Calculated properties

1. PbSi3 (P-6m2): DFT (PBEsol) density of states within about 0.2 eV of the Fermi level 0.200 states/eV per atom
2. Ti3TaN (Pm-3m): N12 volume 14.0 Å³ per atom
3. Ta2AlC (R3m): DFT (PBEsol) lowest optical phonon at the zone centre (negative if imaginary) 138.6 cm⁻¹
4. ZnCrF6 (R-3), uniaxial [0001] strain of +1.2%: r2SCAN meta-GGA lowest optical phonon at the zone centre (negative if imaginary) 125.6 cm⁻¹
5. SrGaSn3 (I4mm): r2SCAN meta-GGA volume 28.6 Å³ per atom
6. B2 MnPd (Pm-3m), (110)-plane biaxial strain: +2%, cell clamped out of plane: DFT (PBEsol) (remark: not the ground state; doubtful) mean Fermi velocity 5.013 10⁵ m/s
7. SnGe2SiS8 (P-4): LAK (remark: doubtful: it includes the strain energy of another functional's geometry) formation energy -0.54 eV per atom
8. Ag2Si (Immm): PET-OMAD-S (machine-learned potential) shear modulus (Hill average) 15.52 GPa, Young's modulus (Hill average) 44.48 GPa, Poisson's ratio (Hill average) 0.433, longitudinal speed of sound in a polycrystal 3.951 km/s, transverse speed of sound in a polycrystal 1.354 km/s, elastic Debye temperature 182.1 K
9. Rb2CdZrO4 (I-4): DFT (PBEsol) elastic constant C13 38.71 GPa, elastic constant C33 32.93 GPa, elastic constant C44 17.27 GPa, Poisson's ratio (Hill average) 0.366, longitudinal speed of sound in a polycrystal 3.454 km/s, transverse speed of sound in a polycrystal 1.586 km/s
10. Ta2V3Nb (R-3m): r2SCAN meta-GGA resistivity times mean free path, ρλ (along c) 10.22 10⁻¹⁶ Ω m²
11. WTiC (P-3m1): r2SCAN meta-GGA formation energy -0.50 eV per atom
12. TiW4 (R-3m): PET-OMat-S (machine-learned potential) shear modulus (Hill average) 88.12 GPa, Young's modulus (Hill average) 236.7 GPa, elastic constant C11 366.9 GPa, elastic constant C12 195.1 GPa, elastic constant C13 194.8 GPa, elastic constant C33 362.6 GPa
13. BaSrCd2O2S2 (P3m1): r2SCAN meta-GGA hole mass (harmonic mean over directions) 0.687 m_e
14. indium pyrosilicate (C2/m), uniaxial [010] strain of -0.8%: GW (G0W0@r²SCAN) calculated smallest direct gap 5.376 eV
15. AlBr2I (P-1), pressure: 2 GPa: rVV10 lowest optical phonon at the zone centre (negative if imaginary) 41.69 cm⁻¹
16. niobium(II) sulfide (P-6m2): optB88-vdW volume 15.9 Å³ per atom; vs experiment: volume = 15.55 Å³/atom (diffraction)
17. SrAlAgSn2 (I-4m2): PET-OMat-S (machine-learned potential) volume 26.7 Å³ per atom
18. RbKLi2Se2 (P4mm), under biaxial strain of +1.5% in the (110) plane: r2SCAN meta-GGA volume 26.2 Å³ per atom
19. TaP (Pnma): HSE06 hybrid DFT lowest optical phonon at the zone centre (negative if imaginary) 102.1 cm⁻¹
20. CdI2-type GeI2 (P-3m1), -0.75% biaxial strain in the (0001) plane: HISS calculated band gap 2.87 eV; vs experiment: unstrained GeI2 (P-3m1): band gap = 2.59 eV (optical measurement)
21. RuRhInSn (F-43m): r2SCAN meta-GGA formation energy -0.25 eV per atom
22. V3PdAu (Fmm2): HSE06 hybrid DFT density of states within about 0.4 eV of the Fermi level 0.567 states/eV per atom
23. BaCa3CdTe5 (Cm), on the lattice of BaSrCa3Te5: HSE06 hybrid DFT calculated smallest direct gap 2.210 eV
24. Cs2P2SO5 (Imm2), under biaxial strain of +1% in the (001) plane: DFT (PBEsol) (remark: without LO-TO splitting) highest zone-center phonon 1221 cm⁻¹